Simulation summary

CuGaO₂ in P4̄m2 by r2SCAN → mean atomic volume 11.7 Å³/atom [measured: CuGaO2 (R-3m): volume 11.32 Å³/atom (diffraction)]
Ni₉Si in Cmmm by r2SCAN → mean atomic volume 10.5 Å³/atom
Mo₃OS₃ in R3̄ by r2SCAN → mean atomic volume 18.7 Å³/atom
Bi2O3 in C2/m, no spin by r2SCAN → mean atomic volume 18.0 Å³/atom [measured: Bi2O3 (P-421c): volume 16.91 Å³/atom (diffraction)]
Tl₃AsO₃ in R3m by r2SCAN+rVV10 → mean atomic volume 20.0 Å³/atom
WNiB in Cmcm, non-spin-polarized by r2SCAN → mean atomic volume 10.4 Å³/atom
Ba₂Bi₂O₇ in R3̄m by r2SCAN+rVV10 → mean atomic volume 16.4 Å³/atom
NaSrPaZrO₆ in P1̄ by r2SCAN → mean atomic volume 14.3 Å³/atom